Simulation summary

Task: estimate the DFT-PBEsol result for ZrO2 (P4_2/nmc, no. 137).
Answer: lattice parameter a 3.585 angstrom, lattice parameter c 5.178 angstrom, theoretical density 6.149 g/cm3, average nearest-neighbor distance 2.074 angstrom and shortest interatomic distance 2.074 angstrom
Experimentally, ZrO2 (P42/nmc) has a = 5.11 Å (tetragonal, face-centred fluorite-type cell) and a density of 6.1 g/cm³ (tetragonal, high-temperature form).

Q: What does DFT-r2SCAN give for the TiN (001) surface (18.9 Å film)?
A: The specific surface energy is 1.50 J/m².

Task: estimate the vdW-DF-cx result for an atomically thin sheet of romarchite (SnO) (1 layer).
Answer: electron affinity 2.52 eV
As measured, SnO (P4/nmm) has an electron affinity of 3.8 eV (printed film about 4 nm thick, UPS).

Task: estimate the DFT-PBE result for Sb_{S} in GeS (R3m, no. 160) (under -3% of biaxial strain in the (0001) plane, 12.5% Sb) (remark: doubtful).
Answer: lattice parameter c 11.23 angstrom

Task: estimate the DFT-PBE result for Ti_{Ta} (site 2 of 2) in Ta2LuYO8 (P2, no. 3) (1 in 4).
Answer: net magnetic moment of the simulation cell (spin only) 0.970 μB and largest atomic spin magnetic moment 0.117 μB

Task: estimate the SevenNet-0 (machine-learned potential) result for Nb3TaN4 (Imm2, no. 44).
Answer: bulk modulus K 305 GPa

Q: What does revPBE give for the L12 Zn3Ti (111) surface (Pm-3m, no. 221) (6.7 Å film)?
A: The specific surface energy is 1.59 J/m².

Task: estimate the EAM (force field) result for the (010) surface of AgAl3 (C2/m) (4.4 Å film).
Answer: specific surface energy 1.16 J/m²

Task: estimate the DFT-PBE result for V_{Sc} (q = 0) in Sc2H3P3O9 (P6_3/m, no. 176) (34-atom cell).
Answer: average outward movement of the atoms coordinating the defect site 0.417 angstrom and largest atomic shift in the host crystal 0.660 angstrom

Task: estimate the DFT-PBE result for V_{O} (q = 0) in ZnLaPO (P4/nmm, no. 129) (under -2.4% of biaxial strain in the (001) plane (on the ordered crystal's own axes), 32-atom cell) (remark: doubtful: the moment doesn't fit the electron count, so bands are partly filled on this k-mesh).
Answer: net magnetic moment of the simulation cell (spin only) 0.748 μB and largest atomic spin magnetic moment 0.062 μB

Q: What does B3LYP give for stannite SnHgCu2S4?
A: The computed width of the largest electronic gap close to EF is 0.835 eV and the computed occupied-unoccupied gap is 0.835 eV.
Experiment gives SnHgCu2S4 (I-42m) a band gap of 0.9 eV (powder, diffuse reflectance).

Q: What does rSCAN give for Sn4Zn4SbP7 (P1, no. 1)?
A: The computed band-gap energy is 0.70 eV.